Computed values

PbSi2CGe2 (P3m1) was studied in GGA-PBEsol, where its formation energy per atom equals 0.25 eV atom⁻¹.
Mn6SnBi (P-6m2) was studied in PET-OMat-S (machine-learned potential), where its formation energy per atom equals 0.21 eV atom⁻¹.
Within PW91, ordered Hf0.5Zr0.5S2 (Pmmn) (remark: doubtful: it includes the strain energy of another functional's geometry) is found to have a formation energy per atom of -1.35 eV atom⁻¹.
Experimentally, Ni2Si (Pnma) has a formation enthalpy of -141 kJ/mol (thermochemical value of Oelsen and Samson-Himmelstjerna). Within LDA, hexagonal dinickel silicide is found to have a formation energy per atom of -0.55 eV atom⁻¹.
Within r²SCAN, Ge2InSbTe5 (P-3m1) (remark: doubtful: it includes the strain energy of another functional's geometry) is found to have a formation energy per atom of -0.14 eV atom⁻¹.
Eu2CrMnAs4 (Imm2) was studied in GGA-PBE (remark: doubtful), where its formation energy per atom equals -0.73 eV atom⁻¹.
Cs2GeCl3I3 (R3m) was studied in PET-OMat-S (machine-learned potential), where its formation energy per atom equals -1.25 eV atom⁻¹.
Within PET-MAD-S 1.6 (machine-learned potential), MgHgS2 (P4/mmm) is found to have a formation energy per atom of -0.85 eV atom⁻¹.